Calculated properties

According to r2SCAN+rVV10, VRhS4 [Pnma] has a volume of 16.6 Å³/atom.
At the r2SCAN meta-GGA level, Co12Mn2P7 [P-6] shows a volume of 11.0 Å³/atom.
At the r2SCAN meta-GGA level, In3O4 [P2_1/c] shows a volume of 13.5 Å³/atom.
According to r2SCAN meta-GGA, Sc2CaO4 [Pnma] has a volume of 11.7 Å³/atom. When it is measured, the volume is 12.20 Å³/atom (diffraction).
According to r2SCAN+rVV10, RuRhBiO6 [P-31m] has a volume of 12.5 Å³/atom.
According to r2SCAN+rVV10, ZnGaSe2 [Pm] has a volume of 23.7 Å³/atom.
According to r2SCAN meta-GGA, AlGaV5Ti [Cmmm] has a volume of 14.5 Å³/atom.
At the r2SCANh level, Li3Mo4O5N3 [C2/m] shows a volume of 9.7 Å³/atom.
At the r2SCAN+rVV10 level, PtLaPO [P2_1/m] shows a volume of 18.4 Å³/atom.
According to r2SCAN+rVV10, In2FeSe3S [P2_1/c] has a volume of 24.2 Å³/atom.
According to r2SCAN meta-GGA, Cu3Mo [P-1] has a volume of 12.6 Å³/atom.
At the r2SCAN meta-GGA level, BeZn4O5 [P2_1] shows a volume of 10.6 Å³/atom.
At the r2SCAN+rVV10 level, Sn2SiO6 [P4_222] shows a volume of 12.1 Å³/atom.
At the r2SCAN+U+rVV10 level, VNb2O7 [C2] shows a volume of 13.2 Å³/atom.
According to r2SCAN+rVV10, SiSb4 [P-3m1] has a volume of 29.1 Å³/atom.
At the r2SCAN meta-GGA level, TmCrGe [Amm2] shows a volume of 19.5 Å³/atom.
At the r2SCAN meta-GGA level, FeMnBiBaO5 [P4/nmm] shows a volume of 13.5 Å³/atom.
According to r2SCAN meta-GGA, Sn2Sr5Ge [P2_1/c] has a volume of 37.5 Å³/atom.
At the r2SCAN meta-GGA level, Sc3SrAs3 [P6_3/mmc] shows a volume of 27.2 Å³/atom.
According to r2SCAN+rVV10, InSi2Sb [I4/mmm] has a volume of 25.7 Å³/atom.
According to r2SCAN+U, LiNiRhO4 [Imma] has a volume of 10.3 Å³/atom.
At the r2SCAN meta-GGA level, V2Ta4Sr7O21 [R32] shows a volume of 12.8 Å³/atom.
According to r2SCAN meta-GGA, ordered Cs0.5Rb0.5Au [Fm-3m] has a volume of 36.9 Å³/atom.
According to r2SCAN meta-GGA, PdLa2As2 [P6_3/mmc] has a volume of 25.4 Å³/atom.
At the r2SCAN meta-GGA level, LiMgVO4 [Cmcm] shows a volume of 10.7 Å³/atom. When LiMgVO4 (Cmcm) is measured, the volume is 10.80 Å³/atom (293 K, diffraction).
According to r2SCAN meta-GGA, InRbGeCl6 [P2_1] has a volume of 31.7 Å³/atom.
According to r2SCAN meta-GGA, Ag2Ti3Ge3 [P1] has a volume of 16.8 Å³/atom.
At the r2SCAN+rVV10 level, GaAgSc [P6_3/mmc] shows a volume of 18.1 Å³/atom.
According to r2SCAN+rVV10, TiO4C [P-1] has a volume of 10.8 Å³/atom.
According to r2SCAN meta-GGA, Al5C3N [P6_3mc] has a volume of 11.3 Å³/atom. Experimentally, Al5C3N (P63mc) has a volume of 11.22 Å³/atom (diffraction).
At the r2SCAN+rVV10 level, rock-salt NaCl [Fm-3m] shows a volume of 21.6 Å³/atom. Experimentally, it has a volume of 22.42 Å³/atom (295 K, diffraction).
According to r2SCAN-L, Pd4Hf3Ge [Im-3m] has a volume of 17.8 Å³/atom.